First-principles data

Calculations on Pd$_{3}$Li$_{2}$SSe$_{8}$ (R$\bar{3}$m, no. 166) with MACE-MPA-0 (machine-learned potential) yield an isotropic shear modulus μ (Hill approximation) of 9.48 GPa, an isotropic Young's modulus in the Voigt–Reuss–Hill (VRH) scheme of 26.41 GPa, a C11 of 67.37 GPa, a C12 of 36.77 GPa, a C13 of 28.03 GPa and a C33 of 53.52 GPa.

With PBE0@PBE, we obtain for wurtzite cadmium telluride (P6$_{3}$mc, no. 186) (+1% [1$\bar{1}$00] uniaxial strain, lateral dimensions fixed) a calculated minimum direct band gap of 2.197 eV. Experiment gives CdTe (wurtzite, P63mc) a band gap of 1.53 eV (nanostructure, micro-photoluminescence).

Calculations on Re$_{2}$YSiC (Cmcm, no. 63) (uniaxially strained by -0.75% along [100]) with PET-OMat-S (machine-learned potential) yield a total energy per atom referenced to zero strain of 0.465 meV per atom and an axial stress under uniaxial loading (tensile positive) of -1.187 GPa.

With PBE, we obtain for CuTi (Pmma, no. 51) a net magnetic moment μ of 0.19 Bohr magnetons per atom.

With PBEsol, we obtain for SnZrO3 (Pm-3m) a crystal density of 6.090 g/cc, a mean distance to the closest neighbouring atom of 2.235 Å, a lattice constant a of 4.128 Å and a mean bond length between the Sn site and its 12 nearest neighbours of 2.919 Å.

Calculations on SnSi4C5 (R3m) (-1.5% uniaxial strain along [11-20]) with GFN1-xTB (tight binding) (remark: doubtful) yield an electron effective mass of 0.66 m₀.

With PBE, we obtain for BiLa$_{4}$Sb (Cmcm, no. 63) an enthalpy of formation of -0.83 eV atom⁻¹.

With PBE, we obtain for InSc3N4 (P-6m2) a direction-averaged hole mass m$_{h}$ (harmonic mean) of 0.288 m₀.

With PBEsol, we obtain for BaAg4PSb (R3m) an enthalpy of formation of -0.30 eV atom⁻¹.

With PBEsol, we obtain for ordered Mg$_{0.5}$Zn$_{0.5}$O (R$\bar{3}$m, no. 166) a crystal density of 5.299 g/cc, a mean distance to the closest neighbouring atom of 2.111 Å, a lattice constant a of 3.006 Å, a c-axis lattice parameter of 14.62 Å and a minimum distance from Zn to any other atom of 2.139 Å.

With PBEsol, we obtain for a sheet of W3Se5S (+1% biaxial strain in its plane) (remark: doubtful) an IP of 5.16 eV.

With revPBE, we obtain for PdNi (P$\bar{6}$m2, no. 187) a net magnetic moment μ of 0.53 Bohr magnetons per atom.

With PBEsol, we obtain for ZnCa$_{3}$F$_{8}$ (Cmmm, no. 65) (-1.2% (100) biaxial strain) a volume of 14.3 Å3/atom.

Calculations on Fe$_{3}$CrNa$_{4}$O$_{8}$ (P$\bar{1}$, no. 2) with PBE+U yield a volume of 10.9 Å3/atom.

With PBEsol, we obtain for PtCrTi$_{2}$ (Fm$\bar{3}$m, no. 225) an isotropic Poisson ratio (VRH) of 0.333, an isotropic aggregate V$_{P}$ of 5.542 km s⁻¹, a transverse wave speed c$_{T}$ in a polycrystalline solid of 2.772 km s⁻¹ and a Debye temperature (elastic) of 382.6 K.

Calculations on a nanosheet of SnCdS$_{3}$ with r²SCAN yield a calculated band gap of 0.00 eV.

With SevenNet-l3i5 (machine-learned potential), we obtain for beta-dimolybdenum nitride a volume of 12.2 Å3/atom. As measured, it has a volume of 11.76 Å³/atom (diffraction).

With PBEsol, we obtain for SnGeSi$_{2}$O$_{8}$ (C2/m, no. 12) a transverse wave speed c$_{T}$ in a polycrystalline solid of 5.105 km s⁻¹ and a Debye temperature (elastic) of 804.0 K.

Calculations on Ag3Cu3Sn2 (Pmm2) (-2% biaxial strain in the (001) plane) with PBEsol yield a volume of 16.0 Å3/atom.

With LDA, we obtain for Ru$_{3}$PtGeSi$_{3}$ (Pm, no. 6) a D(E) averaged from about 0.2 eV below to about 0.2 eV above E$_{F}$ of 0.488 states/eV per atom.

Calculations on CuCoPtMo$_{9}$ (P4mm, no. 99) with PBEsol yield a net magnetic moment μ of 0.04 Bohr magnetons per atom.

Calculations on Sr2ZrTiO6 (Amm2) with rigid-ion Morse (force field) (remark: doubtful) yield an isotropic shear modulus μ (Hill approximation) of 101.5 GPa, an isotropic Young's modulus in the Voigt–Reuss–Hill (VRH) scheme of 255.1 GPa, a C11 of 337.5 GPa, a C12 of 87.90 GPa, a C13 of 96.52 GPa and a C33 of 335.9 GPa.

With optB88-vdW, we obtain for Ni$_{5}$Mn$_{2}$ (Immm, no. 71) a net magnetic moment μ of 1.42 Bohr magnetons per atom.

With r²SCAN, we obtain for In2GaAlO6 (P-6m2) (ε_biax = +2% in the (0001) plane, all other strains zero) a min. optical phonon freq. at Γ (imag. as negative) of 90.07 cm⁻¹.

With PBEsol, we obtain for gallium antimonide-I (-2% (001) biaxial strain) a crystal density of 5.697 g/cc, a mean distance to the closest neighbouring atom of 2.628 Å, a min. Sb–1NN distance of 2.628 Å, a largest Sb–ligand distance in the first coordination shell of 2.628 Å and a perpendicular strain ε$_{⊥}$ along the (001) normal of 1.828 %. As measured, unstrained GaSb (zincblende, F-43m) has a density of 5610 kg/m³ (298 K).

With PBEsol, we obtain for SnGeBi$_{2}$Te$_{5}$ (Cm, no. 8) (uniaxially strained by +1.2% along [100]) a volume of 32.7 Å3/atom.

Calculations on ordered Ga$_{0.5}$Sc$_{0.5}$N (P3m1, no. 156) with optB86b-vdW yield a calculated band gap of 0.95 eV.

Calculations on ferroelectric LN (R3c, no. 161) with r²SCAN yield a calculated minimum direct band gap of 3.933 eV. When LiNbO3 (R3c) is measured, the smallest direct gap is 3.8 eV (single crystal, optical absorption).

Calculations on pyrite-type OsS2 (Pa-3) with LAK yield a volume of 15.4 Å3/atom. As measured, OsS2 (Pa-3) has a volume of 14.79 Å³/atom (diffraction).

With PBEsol, we obtain for AlInAsSb (Pmm2, no. 25) a lattice constant a of 4.298 Å, a b-axis lattice constant of 4.341 Å, a c-axis lattice parameter of 6.110 Å, a crystal density of 4.930 g/cc and a mean distance to the closest neighbouring atom of 2.584 Å.

Calculations on Pd3Cu3Sn2 (R-3m) (on the lattice of Co3Cu3Sn2) with PBEsol yield a D(E) averaged from about 0.2 eV below to about 0.2 eV above E$_{F}$ of 0.274 states/eV per atom.

With PBE, we obtain for CaMnAsBi (I4/mmm) (+1.5% biaxial strain in the (001) plane) a perpendicular strain ε$_{⊥}$ along the (001) normal of -1.085 %.